Simulation summary

Li$_{4}$H$_{8}$O$_{4}$Br$_{3}$Cl in Pm, No. 6; MACE-MPA-0 (machine-learned potential); V/N 13.2 Å³/atom
HfZr3Si4S4 in I4mm; PET-OMat-S+D3(BJ) (machine-learned potential); V/N 16.4 Å³/atom
Hg2AsI in R3m; PET-OMAD-S (machine-learned potential); V/N 33.2 Å³/atom
YBi$_{2}$O$_{4}$Br in P4/mmm, No. 123; MACE-MPA-0+D3(BJ) (machine-learned potential); V/N 17.2 Å³/atom [experiment: volume 17.10 Å³/atom (diffraction)]
ZrTiO4 in Pc; GGA-PBEsol; V/N 10.8 Å³/atom
Ga$_{5}$Sb$_{4}$As in Cm, No. 8; GGA-PBEsol; V/N 27.4 Å³/atom
HfZr$_{5}$N$_{4}$ in Pm, No. 6; PET-MAD-S 1.6 (machine-learned potential); V/N 14.7 Å³/atom
MgCd$_{3}$ZnTe$_{5}$ in R3m, No. 160; SevenNet-0 (machine-learned potential); V/N 34.6 Å³/atom
Zn$_{3}$CdTe$_{4}$ in P$\bar{4}$3m, No. 215; PET-OMAD-S (machine-learned potential); V/N 29.5 Å³/atom
MgCdZn$_{6}$O$_{8}$ in Cm, No. 8; PBE+D3(BJ); V/N 12.6 Å³/atom
rock-salt PbTe in Fm$\bar{3}$m, No. 225; rev-vdW-DF2; V/N 34.6 Å³/atom [experiment: volume 33.73 Å³/atom (diffraction)]
L12 LaPd3 in Pm-3m; SevenNet-0 (machine-learned potential); V/N 19.0 Å³/atom [experiment: volume 18.98 Å³/atom (diffraction)]
Hf$_{2}$SiGeO$_{8}$ in Immm, No. 71; GGA-PBEsol; V/N 10.5 Å³/atom
AgSb in P4/mmm, No. 123; PET-OMat-S (machine-learned potential); V/N 23.1 Å³/atom
Ta$_{4}$V in Fmmm, No. 69; GGA-PBEsol; V/N 16.8 Å³/atom
Nb$_{2}$O$_{5}$ in P2$_{1}$/m, No. 11; PBE+D3(BJ); V/N 12.8 Å³/atom [experiment: Nb2O5 (C2/c): volume 11.91 Å³/atom (diffraction)]